Calculated properties

Calculations on an ultrathin sheet of rhombohedral RuI3 (space group R-3, No. 148) (1-layer-thick film) with r2SCAN+rVV10+SOC (remark: doubtful: the gap is so narrow that the bands may be crossed or inverted) yield a calculated smallest direct gap of 0.108 eV.
Calculations on a Te_As center (site 2 of 4) in trigonal Al3B3As4Sb2 (space group P3m1, No. 156) (substituted fraction x = 1/12) with TPSS (remark: doubtful) yield a net spin moment of the cell of 0.117 μB and a largest spin moment on one atom of 0.018 μB.
Calculations on orthorhombic SnPdS (space group Pca21, No. 29) with r2SCAN meta-GGA (remark: doubtful: the gap is so narrow that the bands may be inverted) yield a mean electron effective mass of 0.66 electron masses.
With DFT-LDA, we obtain for the (100) face of tetragonal CuRuCaSi2 (space group I-4m2, No. 119) (6.0 Å thick film) a work function of 4.22 eV.
With DFT (PBEsol), we obtain for a Sb_Co center in monoclinic CoB2O4 (space group C2/c, No. 15) (with 25% antimony) (remark: not the ground state) a net spin moment of the cell of 8 μB and a largest spin moment on one atom of 2.496 μB.
Calculations on tetragonal IrNb (space group P4/mmm, No. 123) with DFT (PBEsol) yield a density of states within about 0.4 eV of the Fermi level of 0.842 states/eV per atom.
Calculations on orthorhombic Ga4PdLa (space group Cmcm, No. 63) with DFT (PBEsol) yield a density of states within about 0.4 eV of the Fermi level of 0.337 states/eV per atom.
With PET-OMat-S (machine-learned potential), we obtain for orthorhombic Ag4Pd3 (space group Immm, No. 71) a volume of 16.6 Å³ per atom.
With HISS, we obtain for vanadium on the titanium site in tetragonal TiBaN2 (space group P4/nmm, No. 129) (substituted fraction x = 1/8) a calculated gap between filled and empty levels of 2.389 eV, a net spin moment of the cell of 1 μB and a largest spin moment on one atom of 0.806 μB.
Calculations on the (110) surface of RuPt3 (space group P4/mmm) (9.7 Å film) with DFT-LDA yield a work function of 5.83 eV.
With DFT (PBEsol), we obtain for tetragonal PtPdSi (space group P4/nmm, No. 129) a density of states within about 0.4 eV of the Fermi level of 0.225 states/eV per atom, a shear modulus (Hill average) of 60.28 GPa, a Young's modulus (Hill average) of 164.5 GPa, an elastic constant C11 of 261.4 GPa, an elastic constant C12 of 177.2 GPa and an elastic constant C13 of 144.1 GPa.
Calculations on tetragonal Ag8Sb (space group I4/mmm, No. 139) with DFT (PBEsol) (remark: without LO-TO splitting) yield a highest zone-center phonon frequency of 151 cm⁻¹.
Calculations on a neutral Va_Hf center in tetragonal Zn4Ti3Hf (space group P4/mmm, No. 123) (32-atom simulation cell) with DFT-LDA (remark: doubtful) yield a net spin moment of the cell of 0.019 μB.
In experiments on GaCuO2 (R-3m), the band gap is 2.55 eV (powder, optical absorption). Calculations on α-GaCuO2 with r2SCAN+D3(BJ)-ATM yield a calculated widest gap near the Fermi level of 1.327 eV and a calculated gap between filled and empty levels of 1.327 eV.
With rMS-RPBEl, we obtain for the (110) face of tetragonal ZnCdS2 (space group I-42d, No. 122) (7.9 Å thick film) an ionization potential of 5.96 eV.
With HSEsol, we obtain for tetragonal GaRuSr (space group P4/nmm, No. 129) a density of states within about 0.2 eV of the Fermi level of 0.371 states/eV per atom.